Compound  Space group  Case  Theory  Result  expt.
TiMoN  I4$_1$md  -  PBE  a-axis lattice constant 4.229 Å; unit cell dimension c 8.187 Å; mass per unit volume 7.159 g/cc; mean NN distance 2.056 Å; minimum first-shell distance around Ti 2.047 Å; longest Ti bond length in the first coordination shell 2.115 Å  -
baddeleyite (ZrO$_2$)  -  -0.8% (100) biaxial strain  PBE  a-axis lattice constant 5.223 Å; lattice parameter b 5.203 Å; unit cell dimension c 5.337 Å; mass per unit volume 5.725 g/cc; mean NN distance 2.090 Å; minimum first-shell distance around Zr 2.056 Å  ZrO2 (monoclinic (baddeleyite), P21/c): a = 5.145, b = 5.208 Å (on the paper's own axes); unstrained ZrO2 (monoclinic, P21/c): density 5.89 g/cm³ (298 K)
W$_3$C  Pnma  -2.4% (010) biaxial strain  r2SCAN  a-axis lattice constant 5.420 Å; lattice parameter b 7.750 Å; unit cell dimension c 4.860 Å; mass per unit volume 18.34 g/cc; mean NN distance 2.152 Å; minimum first-shell distance around W 2.140 Å  -
ordered In$_{0.5}$Ga$_{0.5}$Te  I222  -  PBE  a-axis lattice constant 6.985 Å; lattice parameter b 8.372 Å; unit cell dimension c 8.459 Å; mass per unit volume 5.904 g/cc; mean NN distance 2.906 Å; minimum first-shell distance around In 2.841 Å  -
ordered KCd$_{0.5}$Hg$_{0.5}$Cl$_3$  P4/mmm  at 4.5 gigapascals  PBEsol  a-axis lattice constant 5.021 Å; unit cell dimension c 10.08 Å; mass per unit volume 3.946 g/cc; mean NN distance 2.705 Å  -
HfSnSSe$_3$  P3m1  -  PBE+D3(BJ)  a-axis lattice constant 3.735 Å; unit cell dimension c 11.99 Å; mass per unit volume 6.490 g/cc; mean NN distance 2.653 Å; minimum first-shell distance around Se 2.669 Å; longest Se bond length in the first coordination shell 2.696 Å  -
CdMnTi2O6  R3  -  PBE  a-axis lattice constant 5.232 Å; unit cell dimension c 14.64 Å; mass per unit volume 5.155 g/cc; mean NN distance 1.948 Å  -
ordered Hf$_{0.5}$Ti$_{0.5}$TaNbC$_3$  P3m1  -  PBEsol  a-axis lattice constant 3.147 Å; unit cell dimension c 15.39 Å; mass per unit volume 10.64 g/cc; mean NN distance 2.214 Å; minimum first-shell distance around Nb 2.225 Å; longest Nb bond length in the first coordination shell 2.232 Å  -
η2-AlCu  -  +2.4% (100) biaxial strain  PBE  a-axis lattice constant 12.10 Å; lattice parameter b 4.196 Å; unit cell dimension c 7.089 Å; mass per unit volume 5.157 g/cc; mean NN distance 2.489 Å; minimum first-shell distance around Al 2.392 Å  unstrained AlCu (η, C2/m): density 5.31 g/cm³
Ca$_2$Ni$_7$ZnP$_3$  I$\bar{4}$m2  -  PBE  a-axis lattice constant 3.878 Å; unit cell dimension c 24.12 Å  -
IrCo$_2$Ni  P3m1  -  PBE  a-axis lattice constant 2.616 Å; unit cell dimension c 16.37 Å; mass per unit volume 12.63 g/cc; mean NN distance 2.499 Å; minimum first-shell distance around Ir 2.603 Å; longest Ir bond length in the first coordination shell 2.628 Å  -
CoFe  Cmmm  uniaxial strain ∥ [001]: -1%  PBEsol  a-axis lattice constant 2.800 Å; lattice parameter b 3.972 Å; unit cell dimension c 3.899 Å; mass per unit volume 8.790 g/cc; mean NN distance 2.400 Å; minimum first-shell distance around Fe 2.400 Å  unstrained CoFe (phase not stated): density 8031 kg/m³
AgSe3  P4/mmm  -  PBEsol  a-axis lattice constant 2.770 Å; unit cell dimension c 11.11 Å; mass per unit volume 6.717 g/cc; mean NN distance 2.592 Å  -
MnFe$_4$Co$_3$  Cmm2  +1.5% (001) biaxial strain  PBE  a-axis lattice constant 2.853 Å; lattice parameter b 4.095 Å; unit cell dimension c 15.91 Å; mass per unit volume 8.130 g/cc; mean NN distance 2.442 Å; minimum first-shell distance around Fe 2.439 Å  -
ordered Hf$_{0.5}$Ti$_{0.5}$TaSi$_2$  Pmmm  -  PBEsol  a-axis lattice constant 3.611 Å; lattice parameter b 4.556 Å; unit cell dimension c 7.532 Å; mass per unit volume 9.388 g/cc; mean NN distance 2.590 Å; minimum first-shell distance around Ta 2.593 Å  -
ordered Sn$_{0.25}$Si$_{0.25}$Ge$_{0.5}$  Cm  uniaxial strain ∥ [100]: +1%  LDA  a-axis lattice constant 21.36 Å; lattice parameter b 4.078 Å; unit cell dimension c 7.065 Å; mass per unit volume 5.022 g/cc; mean NN distance 2.448 Å; minimum first-shell distance around Sn 2.569 Å  -